DFT results

| compound | space group | method | remark | result | experiment |
|---|---|---|---|---|---|
| LaRh2Ga2 | P4/nmm | r²SCAN+rVV10, from the Fermi surface | - | average plasma frequency ωp 3.78 eV | - |
| Sr7Mg | P4/mmm | isotropic Eliashberg theory in PBEsol | - | superconducting critical temperature Tc from the isotropic Eliashberg equations 0.0 K | - |
| BiSb | Fm-3m | r²SCAN+rVV10 | - | width of the hyperbolic energy window 0.00 eV; C*ab 0.00; L* value 99; CIE a* 0.00; color coordinate b* 0.00; lowest of the three principal plasma energies 5.61 eV | - |
| Ba2LuPaO6 | Fm-3m | HSE06 hybrid DFT | - | calculated band-gap energy 5.4 eV | - |
| Li3IrPd | R-3m | r2SCAN meta-GGA | - | ρ 7.81 g/cm^3; ΔE vs. competing phases 72 meV atom⁻¹; crystal binding energy relative to isolated atoms 3.46 eV per atom; electronic density of states at the Fermi level N(EF) 0.27 per eV per atom | - |
| diamond (C) | - | r2SCAN meta-GGA | - | ρ 3.54 g/cm^3; crystal binding energy relative to isolated atoms 7.50 eV per atom | density 3.5 g/cm³ (diamond (bort)), cohesive energy 170 kcal/mol (diamond, approximate) |
| ScGaO3 | R3c | r2SCAN meta-GGA | - | ε(0) 17 | - |
| LaI | P6_3/mmc | r²SCAN+rVV10 | - | V/N 33 Å3/atom | volume 32.46 Å³/atom (diffraction) |
| CaRhIr | Imma | r²SCAN+rVV10 | - | calculated band-gap energy 0.0 eV | - |
| Tl3SrCl5 | Cm | r²SCAN+rVV10 | - | wavenumber of the softest optical phonon 31 cm^-1; maximum phonon frequency ω_max 211 cm^-1 | - |
| CaSn2S3 | P-3m1 | r2SCAN meta-GGA | - | net magnetic moment μ 0.0 μB per atom | - |
| Ac2Br5Cl | Amm2 | r²SCAN+rVV10 | - | V/N 32 Å3/atom | - |
| Na3SrNiGe | P-3m1 | r2SCAN meta-GGA | - | width of the hyperbolic energy window 0.00 eV; C*ab 11; L* value 87; CIE a* -6; color coordinate b* 9; lowest of the three principal plasma energies 2.28 eV | - |
| WOCl4 | P4 | an independent-particle absorption spectrum (r²SCAN+D4, shifted to HSE06's gap) | on HSE06's gap | Abbe number (νd) 5.7 | - |
| K2Rh3S6 | P-31m | r2SCAN meta-GGA | - | V/N 22 Å3/atom | - |
| K2TeSe2 | Cmc2_1 | r²SCAN+rVV10 | - | net magnetic moment μ 0.0 μB per atom | - |